Computed values

Q: What does r²SCAN give for Ga8Mn4Sc (I4/mmm)?
A: The density is 6.95 g/cc, the formation energy with respect to competing phases is 58 meV per atom, the cohesive energy (E_coh) is 3.30 eV per atom and the density of states at the Fermi energy is 0.46 per eV per atom.

Q: What does r²SCAN give for H2NaP (Cmcm)?
A: The formation energy is -0.23 eV per atom.

When MoO2 (P21/c) is measured, the volume is 10.83 Å³/atom (diffraction).
Q: What does PBE give for MoO2 (R3m)?
A: The mean atomic volume is 13.7 Å3/atom.

Q: What does PET-MAD, by classical dynamics give for Br6Na3Sc (P2_1/c) (element: Na, temperature: 600, vacancies: 2)?
A: The log₁₀ of the sodium self-diffusion coefficient (or its upper limit) from molecular dynamics with a universal machine-learning potential at 600 K with 2% of Na sites vacant is -7.11 cm²/s, the log10 partial ionic conductivity of sodium at 600 K with 2% of Na sites unoccupied (MD with a universal ML force field, value or upper bound) is -2.43 S/cm and the E_a for Na diffusion (2% Na-site vacancies, uMLIP-MD) is 1.06 eV.